First-principles data

According to DFT (PBEsol), the (010) facet of MoV₃ (Immm) (12.8 Å slab) has a N(E) within ~0.2 eV of EF of 1.398 states/eV per atom. According to DFT (r2SCAN), Ag substituting for Pd (14-fold site) in Pd3Si (I-4) (4.17% Ag) has a N(E) within ~0.4 eV of EF of 0.392 states/eV per atom. According to RS-DDH, Bi replacing As (site 1 of 3) in B₆PAs₃Sb₂ (P3m1) (1/12 substitution) has a computed widest band gap in the vicinity of the Fermi level of 1.068 eV and a computed HOMO-LUMO energy gap ΔEHL of 1.068 eV. At the OFR2 level, a neutral Mn vacancy in Mn2SCl2 (C2/m) (30-atom cell, from the pure elements) (remark: doubtful: it includes the strain energy of another functional's geometry) shows an E_f of 1.82 eV. According to DFT (r2SCAN), the (110) facet of Pd₃Cs₂S₄ (Fmmm) (8.1 Å slab) has an average nearest-neighbor distance of 2.579 Å and a shortest interatomic distance of 2.283 Å. At the PET-OMat-S+D3(BJ) (machine-learned potential) level, the (100) facet of ordered Mg₀.₄Zn₀.₆S (Imm2) (3.9 Å slab) shows a specific surface energy of 0.61 J/m^2. At the hybrid DFT (HSE06) level, K replacing Ti in C15 Co₂Ti (Fd3̄m) (1/8 substitution) shows a N(E) within ~0.4 eV of EF of 0.761 states/eV per atom. In experiments on MoSSe (Janus 1H monolayer, P3m1), the optical gap is 1.75 eV (monolayer, 77 K, photoluminescence). According to r2SCAN+rVV10, a two-dimensional crystal of MoSSe (Pnnm) (2-layer stack) has a computed electronic band gap of 1.45 eV. According to DFT (PBEsol), the (100) surface of YbNi2B2C (I4/mmm) (5.2 Å film) has a work function φ of 4.12 eV. At the DFT (PBEsol) level, In₂GeTe (I4̄2d) shows a G_VRH of 19.09 GPa, a VRH Young's modulus of 49.70 GPa, an elastic modulus C11 of 57.90 GPa, an elastic modulus C12 of 34.22 GPa, an elastic modulus C13 of 33.04 GPa and an elastic modulus C33 of 60.15 GPa. At the DFT (PBEsol) level, Pd₉CrTa₂ (P4/mmm) shows a lattice parameter a of 3.903 Å and a lattice constant c of 11.68 Å. At the PET-OMat-S (machine-learned potential) level, the (100) surface of SrRhCoSi2 (I-4m2) (4.0 Å film) shows a specific surface energy of 1.38 J/m^2. According to DFT (r2SCAN), the (010) facet of In₃P₂As (Cc) (18.9 Å slab) has an average nearest-neighbor distance of 2.560 Å, an extent of the slab's atomic coordinates along the surface normal of 17.45 Å and a shortest interatomic distance of 2.512 Å. According to DFT (r2SCAN), PbCd₂Sn₂SeTe₄ (Cmmm) has a ρ of 6.891 g/cm3, an average nearest-neighbor distance of 2.954 Å, a lattice parameter a of 6.282 Å, a b-axis lattice constant of 30.74 Å, a lattice constant c of 6.282 Å and a mean bond length at the Pb site for 6-fold coordination of 3.183 Å. According to PET-MAD-S 1.6 (machine-learned potential), CaPbBa₂Se₃S (P1) has a θD from the mean sound velocity of 239.6 K. According to HISS, the (101̄0) facet of Al₂InP₂As (P6₃mc) (10.4 Å slab) has an ionization potential of 5.50 eV. According to hybrid DFT (HSE06), the (010) facet of Sn₅BaTe₆ (C2/m) (13.6 Å slab) has a computed electronic band gap of 0.87 eV. According to HSE06+BSE, a two-dimensional crystal of 16H polytype of CdI₂ (P6₃mc) (layer number N = 1) has a binding energy of the lowest Q = 0 exciton of 1.141 eV and an energy of the lowest optically active exciton of 2.957 eV. According to hybrid DFT (HSE06), the (100) facet of SnHgCs₂Te₄ (I4̄2m) (4.5 Å slab) has an ionization potential of 5.45 eV. At the HSE12 level, the (110) facet of NbTi (P4/mmm) (12.1 Å slab) shows a work function φ of 4.86 eV. At the DFT (PBEsol) level, the (001) surface of GdRuO4 (P21/c) (3.6 Å film) (remark: not the ground state) shows an ionization potential of 4.62 eV. According to r2SCAN+SOC, the (100) facet of Bi₂RhCa (P4/nmm) (6.8 Å slab) has a N(E) within ~0.2 eV of EF of 0.502 states/eV per atom. At the hybrid DFT (HSE06) level, the (110) facet of ordered LiBr₀.₅I₀.₅ (I4̄2d) (8.6 Å slab) shows a specific surface energy of 0.14 J/m^2. In the lab, MgTe (β, wurtzite, P63mc) shows a density of 3.81 g/cm³. At the DFT (PBEsol) level, B8 MgTe shows a lattice parameter a of 4.179 Å, a lattice constant c of 6.815 Å, a ρ of 4.895 g/cm3, an average nearest-neighbor distance of 2.954 Å and a mean bond length at the Mg site for 6-fold coordination of 2.954 Å. At the r2SCAN+SOC level, Cd replacing Al (next to 1 C and 3 N) in Al₆C₃N₂ (R3̄m) (1/18 substitution) (remark: doubtful: it includes the strain energy of another functional's geometry) shows a substitution energy of 3.16 eV. According to mBEEF, the (100) surface of NbSe4 (P4/mcc) (5.9 Å film) has a computed electronic band gap of 0.00 eV. At the r2SCAN+SOC level, the (110) facet of PdIrHfSc (F4̄3m) (9.2 Å slab) (remark: doubtful: it includes the strain energy of another functional's geometry) shows a specific surface energy of 1.51 J/m^2. According to hybrid DFT (HSE06), the (010) facet of anticotunnite Li₂S (3.8 Å slab) has a computed minimum vertical band gap of 3.507 eV. At the DFT (PBEsol) level, a neutral Cr antisite on the Cu site in CrCuS₂ (R3m) (supercell of 28 atoms) shows a net μ_spin per cell of 23.99 μ_B and a maximum spin magnetic moment on a single atom of 3.042 μ_B. At the DFT (r2SCAN) level, a neutral In antisite on the Sn site in BiSn₂In₉ (P4/mmm) (24-atom host supercell, chemical potentials taken from the elemental phases) shows an E_f of -0.28 eV. According to hybrid DFT (HSE06), CuPt₈ (I4/mmm) has a compression modulus of 262 GPa. At the r2SCAN+rVV10 level, a two-dimensional crystal of ZrTeSe₄ (C2/m) (layer number N = 1) (remark: doubtful: it includes the strain energy of another functional's geometry) shows a formation energy of -0.69 eV/atom.